First-principles data

Compound; Space group; Case; Method; Remark; Result; experiment
WN (tungsten nitride); C2/m; -; r2SCAN meta-GGA; doubtful: it includes the strain energy of another functional's geometry; ΔE relative to P63mc 129.3 meV atom⁻¹; -
In2Te5 (indium telluride); I4/m; -; DFT (PBEsol); -; "c13 8.41 GPa; c33 53.81 GPa; c44 12.15 GPa; Poisson's ratio (Hill) 0.193; polycrystalline longitudinal sound velocity 2.544 km/s; vt (polycrystal) 1.569 km/s"; -
PtNiRuSi6 (platinum nickel ruthenium silicide); Imm2; -; r2SCAN meta-GGA; -; calculated electronic band gap 0.00 eV; -
Pt-Cu-Al compound PtCuAl3; P3m1; -1% biaxial strain parallel to (0001); EAM (force field); "doubtful: it relaxed to a cell whose proportions differ from the given one's by over 8%; without LO-TO splitting"; highest phonon wavenumber at q = 0 (without LO–TO splitting) 340 1/cm; -
K2HF; P4/mmm; +1% biaxial strain in the (110) plane; r2SCAN meta-GGA; -; "reciprocal of the direction-averaged inverse hole effective mass 1.315 m_e; strain energy per atom 0.688 meV atom⁻¹; mean in-plane stress σ∥ (positive = tensile) 0.535 GPa"; -
VMoN2 (vanadium molybdenum nitride); P-3m1; -; DFT (PBEsol); -; "near-Fermi-level density of states (DOS, window half-width ≈ 0.2 eV) 0.467 states/eV per atom; ⟨vF⟩ 4.948 10⁵ m/s"; -
Ta-Ru-Ir-Co compound Ta2Ru2IrCo3; C2/m; +1.5% biaxial strain parallel to (001); DFT (PBEsol); -; "unit-cell parameter a 9.233 Å; b-axis lattice constant 5.405 Å; length of lattice vector c 5.296 Å; crystal density 14.39 g/cm3; mean nearest-neighbor separation 2.648 Å; shortest Ru–neighbor distance in the first coordination shell 2.648 Å"; -
ordered WS0.5Se1.5; P3m1; -; PBE+D3(BJ); -; volume per atom 19.2 Å³/atom; -
Sn2Mo2N5F5; Pm; -; PET-MAD-S 1.6 (machine-learned potential); -; min. optical phonon freq. at Γ (imag. as negative) -585.4 1/cm; -
wurtzite AlSb; -; -; PET-MAD-S 1.6 (machine-learned potential); -; volume per atom 29.5 Å³/atom; AlSb (F-43m): volume 28.86 Å³/atom (diffraction)
ordered Cd0.5Zn0.5S; P3m1; -; PET-OMAD-S (machine-learned potential); without LO-TO splitting; highest phonon wavenumber at q = 0 (without LO–TO splitting) 322 1/cm; -
ZnNi2O4; Fd-3m; spins ferromagnetic; DFT (PBEsol); -; "near-Fermi-level density of states (DOS, window half-width ≈ 0.4 eV) 0.560 states/eV per atom; spin polarisation of the electronic states near the Fermi level 77.13 %; maximum local spin moment 0.744 Bohr magnetons"; -
TlTaS3 (thallium tantalum sulfide); Pnma; -; r2SCAN meta-GGA; -; volume per atom 23.8 Å³/atom; volume 22.97 Å³/atom (diffraction)
NbS2 (niobium sulfide); -; two-dimensional structure, lattice fixed to that of NbSe2; SevenNet-l3i5 (machine-learned potential); without LO-TO splitting; highest phonon wavenumber at q = 0 (without LO–TO splitting) 333 1/cm; -
Li-Zr-Nb-Au compound LiZrNbAu; Pmm2; -; DFT (PBE); without LO-TO splitting; highest phonon wavenumber at q = 0 (without LO–TO splitting) 463 1/cm; -
Ti-Ta-Ru-Al compound Ti2Ta2Ru5Al; Amm2; -; MACE-MPA-0 (machine-learned potential); -; "polycrystalline shear modulus in the Voigt-Reuss-Hill approximation 94.23 GPa; isotropic Young's modulus in the Voigt–Reuss–Hill (VRH) scheme 250.6 GPa; Poisson's ratio (Hill) 0.330; polycrystalline longitudinal sound velocity 5.793 km/s; vt (polycrystal) 2.920 km/s; Debye temperature from elastic wave velocities 396.4 K"; -
Ba2FeSnO6 (barium iron tin oxide); P4/mmm; -; DFT (PBE); doubtful; "near-Fermi-level density of states (DOS, window half-width ≈ 0.2 eV) 0.093 states/eV per atom; spin polarisation of the electronic states near the Fermi level 21.99 %"; -
TlAlF4; P4/mmm; -; DFT (PBE); doubtful: it includes the strain energy of another functional's geometry; ΔEf -2.93 eV/atom; -
Co-Cu compound Co7Cu3; Amm2; under uniaxial strain of -1% in the [010] direction; DFT (PBEsol); -; "maximum first-shell Co–neighbour separation r_max 2.563 Å; ⟨ε⊥⟩ 0.295 %"; -
ordered PbHf0.5Ti0.5O3; R3m; -; DFT (PBEsol); -; "crystal density 9.253 g/cm3; mean nearest-neighbor separation 2.061 Å; unit-cell parameter a 5.696 Å"; -
ordered Sn1.5Ge0.5SiN4; Pm; -; SevenNet-l3i5+D3(BJ) (machine-learned potential); -; volume per atom 13.8 Å³/atom; -
Au-In-Sn compound AuIn2Sn2; C2/c; under uniaxial strain of +1.2% in the [001] direction; r2SCAN meta-GGA; -; volume per atom 25.0 Å³/atom; -
monoclinic In2Ge2O7; -; under uniaxial strain of +2% in the [010] direction; GW (G0W0 from PBE); -; calculated lowest direct bandgap 3.585 eV; unstrained In2Ge2O7 (C2/m): band gap 4.43 eV
monoclinic HfO2; P2_1/c; -; HSE06+D3(BJ)-ATM; -; calculated electronic band gap 5.63 eV; band gap 5.8 eV (monoclinic)
BaCdBiF (barium cadmium bismuth fluoride); P4/nmm; -; DFT-LDA; doubtful: the gap is so narrow that the bands may be crossed or inverted; calculated electronic band gap 0.08 eV; -
WMoS4; Pm; +1% biaxial strain in the (001) plane; DFT-LDA; -; "reciprocal of the direction-averaged inverse hole effective mass 0.629 m_e; strain energy per atom 3.001 meV atom⁻¹; mean in-plane stress σ∥ (positive = tensile) 2.941 GPa"; -
Li-Cu-Sn compound LiCu3Sn2; P-3m1; -; DFT (PBE); -; near-Fermi-level density of states (DOS, window half-width ≈ 0.4 eV) 0.374 states/eV per atom; -
ordered Sn0.3Ge0.4Si0.3; Cm; -0.8% biaxial strain parallel to (100); PET-MAD-S 1.6 (machine-learned potential); -; volume per atom 25.2 Å³/atom; -
ordered Zn0.5Hg0.5Br2; -; two-dimensional structure, both in-plane lattice constants changed by +1.2%; PET-MAD-S 1.6 (machine-learned potential); without LO-TO splitting; highest phonon wavenumber at q = 0 (without LO–TO splitting) 175 1/cm; -
ZrCuPb; P63/mmc; +2.4% biaxial strain in the (0001) plane; PW91; -; "near-Fermi-level density of states (DOS, window half-width ≈ 0.2 eV) 0.447 states/eV per atom; strain energy per atom 12.33 meV atom⁻¹; mean in-plane stress σ∥ (positive = tensile) 3.605 GPa"; -
Pb2InSbO6; P4/mmm; -; DFT (PBEsol); -; average electron effective mass 0.33 m_e; -
VSn2NbTe8 (vanadium tin niobium telluride); P2/m; -; DFT (PBE); doubtful: it includes the strain energy of another functional's geometry; ΔEf -0.15 eV/atom; -